Computed values

| Formula | Symmetry | Case | Functional | Remark | Result | expt. |
|---|---|---|---|---|---|---|
| tetragonal ordered Ba0.5Ca0.5ZrO3 | No. 121 | - | GGA-PBE | - | average volume per atom 14 A^3/atom | - |
| monoclinic Ru2Co4NiPt | No. 10 | -3% equibiaxial strain in (010) | GGA-PBE | - | lattice parameter a 4.328 angstrom; b-axis lattice constant 2.670 angstrom; c lattice constant 8.393 angstrom; ρ 12.00 g/cm3; mean distance to the closest neighbouring atom 2.483 angstrom; smallest first-neighbour distance of platinum 2.543 angstrom | - |
| AlN | - | - | WC | - | average volume per atom 11 A^3/atom | volume 10.43 Å³/atom (diffraction) |
| orthorhombic TiVSi4 | No. 22 | (100)-plane biaxial strain: +2%, cell clamped out of plane | AM05 | - | density of electronic states g(E) within roughly 0.2 eV on either side of the Fermi level 0.369 states/eV per atom | - |
| monoclinic ordered Hf0.125Ti0.875N | No. 10 | -1.5% equibiaxial strain in (100) | GFN1-xTB (tight binding) | - | energy relative to the unstrained structure 4.747 meV per atom; average in-plane stress (tensile positive) -6.329 GPa | - |
| monoclinic CdZn5O6 | No. 8 | - | GGA-PBE | - | heat of formation -1.3 eV atom⁻¹ | - |
| trigonal ordered PtS1.4Se0.6 | No. 156 | P3m1 ordering, 30% unlike pairs | rev-vdW-DF2 | - | average volume per atom 19 A^3/atom | - |
| monoclinic Si2GeO6 | No. 5 | +3% equibiaxial strain in (001) | GGA-PBE | doubtful | reciprocal of the direction-averaged inverse hole effective mass 3.584 mₑ | - |
| tetragonal CaMnPb2 | No. 119 | +2% equibiaxial strain in (001) | GGA-PBE | doubtful | c lattice constant 20.25 angstrom | - |
| monoclinic Mg2CdO3 | No. 12 | - | DFT-LDA | - | electron effective mass 0.27 mₑ | - |
| monoclinic HfPtS4 | No. 10 | - | DFT-LDA | - | theoretical bandgap 0.5 eV | - |
| monoclinic ordered LiTa0.5Nb0.5O3 | No. 12 | - | DFT-LDA | doubtful: it includes the strain energy of another functional's geometry | heat of formation -3.0 eV atom⁻¹ | - |
| 4H-SiC | - | uniaxially strained by -1.6% along [0001] | PET-OMat-S (machine-learned potential) | - | lowest zone-center optical phonon frequency (negative if imaginary) 191.5 1/cm | - |
| Sc3InN4 | R-3m | - | GGA-PBEsol | - | theoretical lowest direct bandgap 1.577 eV | - |
| rhombohedral IrCu5 | No. 166 | at a pressure of 6 GPa | GGA-PBEsol | - | density of electronic states g(E) within roughly 0.2 eV on either side of the Fermi level 0.618 states/eV per atom | - |
| tetragonal TaSbO5 | No. 107 | at a pressure of 6 GPa | SevenNet-0 (machine-learned potential) | - | average volume per atom 18 A^3/atom | - |
| δ-NbN | - | - | GGA-PBEsol | - | density of electronic states g(E) within roughly 0.2 eV on either side of the Fermi level 0.433 states/eV per atom; ⟨vF⟩ 9.002 10⁵ m/s | - |
| BaPdZnAs2 | C2/m | - | PET-OMAD-S (machine-learned potential) | - | average volume per atom 22 A^3/atom | - |
| monoclinic InGaO3 | No. 8 | uniaxially strained by +1% along [001] | GGA-PBEsol | - | electron effective mass 0.18 mₑ | - |
| rhombohedral FeVN2 | No. 166 | - | GGA-PBE | - | ρ 6.732 g/cm3; mean distance to the closest neighbouring atom 2.018 angstrom; lattice parameter a 2.952 angstrom; c lattice constant 13.22 angstrom; avg. NN distance at the Fe site (6 neighbors) 2.007 angstrom | - |
| tetragonal InBSb2 | No. 115 | uniaxial [001] strain of +3%, laterally clamped | GGA-PBEsol | doubtful | density of electronic states g(E) within roughly 0.2 eV on either side of the Fermi level 0.169 states/eV per atom | - |
| hexagonal FeB2 | No. 191 | - | PET-OMat-S (machine-learned potential) | - | average volume per atom 7 A^3/atom | volume 8.12 Å³/atom (diffraction) |
| trigonal ZrSeTe | No. 156 | - | rVV10 | - | density of electronic states g(E) within roughly 0.2 eV on either side of the Fermi level 0.254 states/eV per atom; ⟨vF⟩ 4.209 10⁵ m/s | - |
| monoclinic RuIr3Si8 | No. 12 | at the lattice parameters of RuCo3Si8 | GGA-PBEsol | - | density of electronic states g(E) within roughly 0.4 eV on either side of the Fermi level 0.336 states/eV per atom | - |